Calculations on orthorhombic Co3Ni3Cu (space group Pmma, #51) with r²SCAN yield a theoretical band gap of 0.00 eV.

With r2SCAN+rVV10, we obtain for monoclinic Li11MgFe12Se12S12 (space group C2, #5) a theoretical band gap of 0.00 eV.

Calculations on orthorhombic ordered In0.5Ga0.5VO3 (space group Pna2_1, #33) with HSE06 yield a theoretical band gap of 2.53 eV.

With r2SCAN+U+rVV10, we obtain for triclinic LiCr5Si8O24 (space group P-1, #2) a theoretical band gap of 2.16 eV.

With r²SCAN, we obtain for rhombohedral magnesium germanium nitride (space group R-3m, #166) a theoretical band gap of 3.06 eV. In experiments on MgGeN2 (Pna21), the band gap is 4.28 eV (film, optical transmittance).

Calculations on triclinic W3Se5S5 (space group P1, #1) with HSE06 yield a theoretical band gap of 2.08 eV.

Calculations on orthorhombic HgB3H2 (space group Fmmm, #69) with HSE06 yield a theoretical band gap of 0.00 eV.

Calculations on orthorhombic Ti4Si (space group Fmmm, #69) with r²SCAN yield a theoretical band gap of 0.00 eV.